Calculated properties

formula; space group; case; observed; functional; result
ScIrB2; Pnma; temperature: 1600; -; PET-MAD; "mean linear thermal expansion coefficient from 300 to 1600 K by molecular dynamics with a universal interatomic potential 10.6 ×10⁻⁶ K⁻¹; thermal expansion anisotropy (max − min over the cell axes) from 300 K to 1600 K in MD with a universal interatomic potential 6.6 ×10⁻⁶ K⁻¹"
Nb2FeCoB2; Pmc21; -; -; r2SCAN; "largest local moment 2.17 Bohr magnetons; net magnetization 0.52 T; Fermi-level spin polarization magnitude 65 %; magnetic energy difference ΔE = E_other − EFM (lowest-energy other order) 0.0 meV per magnetic atom"
tetragonal Ta8HgSe; P4mm; compare: mixture; -; PBE against the same mixture; formation energy from competing phases (GGA-PBE) 89 meV per atom
LiBO2; Pna21; -; LiBO2 (P21/c): volume 9.26 Å³/atom (diffraction); the RPA on the volume (on PBEsol's orbitals); RPA equilibrium volume 7.20 A^3/atom
orthorhombic LiSrLa3FeO8; Amm2; -; -; r2SCAN+U; "largest local moment 3.15 Bohr magnetons; net magnetization 0.00 T; magnetic energy difference ΔE = E_other − EFM (lowest-energy other order) -9 meV per magnetic atom"
trigonal FeCoAl; P-3m1; -; -; r2SCAN; volume 11 A^3/atom
orthorhombic KMnGaF7; Imma; -; -; r2SCAN+U; calculated band gap 2.5 eV
orthorhombic DyRuB2; Pnma; -; -; PBE; E_form -0.6 eV atom⁻¹
rhombohedral vanadium phosphorus triselenide (VPSe3); R-3; -; -; HSE06+D3; E_form -0.7 eV atom⁻¹
triclinic CuMn(CO3)2; P-1; -; -; r2SCAN+U; E_form -1.5 eV atom⁻¹
T-lanthanum cuprate; I4/mmm; -; Néel temperature 317 K (K2NiF4 type); r2SCAN linear response, Monte Carlo; AFM transition temperature T_N from linear-response Jij 256 K
monoclinic CrO(SO4); C2/c; -; -; r2SCAN+U; E_form -1.7 eV atom⁻¹